Crystal	Space group	System	Theory	Remark	Result	experimental value
AgCuGeSe3	Cc	holes	r²SCAN + SOC	The undoped crystal's own electrons and holes change the coefficient by 10 μV/K or more up to 10¹⁹ per cm³ at 300 K, up to 10²⁰ at 600 K and up to 10²⁰ at 900 K, and the second set's often at heavier doping and lower temperature too. Those values, of which some even have their sign reversed, hang on the gap, and on giving electrons and holes the same relaxation time. r2SCAN usually makes a gap too narrow. HSE06 gives these bands a gap of 0.41 eV	thermopower at 600 K for a doping level of 1e+18 cm⁻³ -42 μV/K; thermopower at 600 K for a doping level of 1e+19 cm⁻³ 21 μV/K; thermopower at 600 K for a doping level of 1e+20 cm⁻³ 219 μV/K; thermopower at 600 K for a doping level of 1e+21 cm⁻³ 104 μV/K	-
Ca3 Mo2 O7	Cc, No. 9	-	r²SCAN+U	-	spontaneous polarization P$_s$ 13.0 μC/cm²; switching energy barrier ΔE (upper limit) 22.6 meV atom⁻¹	-
Ruddlesden–Popper Ba$_3$Zr$_2$O$_7$	-	hole transport	HSE06 + SOC	-	maximum PF/τ at 300 K 22 ×10¹⁰ W/(m K² s); maximum PF/τ at 600 K 35 ×10¹⁰ W/(m K² s); maximum PF/τ at 900 K 41 ×10¹⁰ W/(m K² s)	-
F6 Mg1 Sn1 Zn1	P312, No. 149	hole transport	r²SCAN + SOC	-	thermopower at 900 K for a doping level of 1e+18 cm⁻³ 742 μV/K; thermopower at 900 K for a doping level of 1e+19 cm⁻³ 543 μV/K; thermopower at 900 K for a doping level of 1e+20 cm⁻³ 347 μV/K; thermopower at 900 K for a doping level of 1e+21 cm⁻³ 168 μV/K	-
Be1 Cu2 S4 Si1	I$\bar{4}$2m, No. 121	-	r²SCAN	-	powder SHG coefficient 4.94 pm/V; largest nonlinear optical coefficient d with fundamental and second harmonic polarised in the same direction 6.75 pm/V; Miller's delta 0.028 pm/V	-
Au2 F8 Sr1	I422, No. 97	-	r²SCAN	-	F$_{vib}$(50 K) 48 meV atom⁻¹; F$_{vib}$(100 K) 44 meV atom⁻¹; F$_{vib}$(200 K) 27 meV atom⁻¹; F$_{vib}$(298 K) 1 meV atom⁻¹; F$_{vib}$(600 K) -118 meV atom⁻¹; F$_{vib}$(1000 K) -332 meV atom⁻¹	-
TiTaO4	I41md	at 600 K	r²SCAN+U	-	κ$_L$ along a 4.9 W m⁻¹ K⁻¹; lattice thermal conductivity κ$_l$ in the b direction 4.9 W m⁻¹ K⁻¹; lattice thermal conductivity κ$_l$ in the c direction 4.4 W m⁻¹ K⁻¹	-
Sr3CrO5	I4/mcm	-	r²SCAN+U	has imaginary modes	most imaginary phonon frequency -120 cm⁻¹; high-frequency edge of the phonon DOS 816 cm⁻¹; zone-center wavenumber ν$_{LO}$ of the highest longitudinal mode 811 cm⁻¹	-
tetragonal spinel lithium zinc niobate	-	-	r²SCAN	-	ε(0) 16.2	static permittivity 15.6 (powder, microwave dielectric measurement)
Br13 Cd3 Cs7	I4/mcm, No. 140	-	HSE	-	ε$_{inf}$ 2.93; n 1.71; birefringence δ 0.027; reflectivity below the band gap 0.069; α$_{el}$ 82.4 Å³ per formula unit	-
Au1 Mg1 Rb1 Se2	Cmme, No. 67	-	r²SCAN+rVV10	-	one-dimensional rms displacement of Rb atoms at 0 K 0.060 Å; one-dimensional rms displacement of Mg atoms at 0 K 0.064 Å; one-dimensional rms displacement of Au atoms at 0 K 0.045 Å; one-dimensional rms displacement of Se atoms at 0 K 0.049 Å	-
MnSiON	Pca21	-	r²SCAN	has imaginary modes; may be too low, without LO-TO splitting	high-frequency edge of the phonon DOS 890 cm⁻¹	-
Ba1 In2 Sn1 Zn1	I4mm, No. 107	-	PBEsol + SOC	-	median phonon energy weighted by contribution to the resistivity at 77 K 7.4 meV	-
Mg1 N2 Zn2	P$\bar{3}$m1, No. 164	electrons in the conduction band	r²SCAN + SOC	The undoped crystal's own electrons and holes change the coefficient by 10 μV/K or more up to 10¹⁸ per cm³ at 900 K, and the second set's often at heavier doping and lower temperature too. Those values hang on the gap, and on giving electrons and holes the same relaxation time. r2SCAN usually makes a gap too narrow. HSE06 gives these bands a gap of 1.45 eV	thermopower at 300 K for a doping level of 1e+18 cm⁻³ -216 μV/K; thermopower at 300 K for a doping level of 1e+19 cm⁻³ -75 μV/K; thermopower at 300 K for a doping level of 1e+20 cm⁻³ -24 μV/K	-
Cs1 Ga3	I$\bar{4}$m2, No. 119	electrons in the conduction band	r²SCAN + SOC	The undoped crystal's own electrons and holes change the coefficient by 10 μV/K or more up to 10¹⁹ per cm³ at 600 K and up to 10²⁰ at 900 K, and the second set's often at heavier doping and lower temperature too. Those values, of which some even have their sign reversed, hang on the gap, and on giving electrons and holes the same relaxation time. r2SCAN usually makes a gap too narrow. HSE06 gives these bands a gap of 0.43 eV	thermopower at 900 K for a doping level of 1e+18 cm⁻³ 24 μV/K; thermopower at 900 K for a doping level of 1e+19 cm⁻³ -26 μV/K; thermopower at 900 K for a doping level of 1e+20 cm⁻³ -192 μV/K; thermopower at 900 K for a doping level of 1e+21 cm⁻³ -99 μV/K	-
Ba1 Ga2 Se4	Cccm, No. 66	T/K = 600	r²SCAN+rVV10	-	κ$_L$ along a in a single 100 nm grain 1.6 W m⁻¹ K⁻¹; grain-interior phonon thermal conductivity parallel to b at 100 nm grain size 0.80 W m⁻¹ K⁻¹; grain-interior phonon thermal conductivity parallel to c at 100 nm grain size 0.63 W m⁻¹ K⁻¹	-